{"compound": "Y3TiO6", "space_group": "P-62m", "system": "(0001) biaxial strain, ε = +1.5%", "method": "r2SCAN", "density of states within about 0.2 eV of the Fermi level [states/eV per atom]": 0.384, "spin polarisation near the Fermi level [%]": 77.40, "largest spin moment on one atom [μB]": 0.661, "energy relative to the unstrained cell [meV/atom]": 3.317, "mean in-plane stress, positive in tension [GPa]": 2.334}
{"compound": "hcp Pd", "measured": "Pd (Fm-3m): volume 14.75 Å³/atom (diffraction)", "method": "PET-MAD-S 1.6 (machine-learned potential)", "volume [Å³/atom]": 15.0}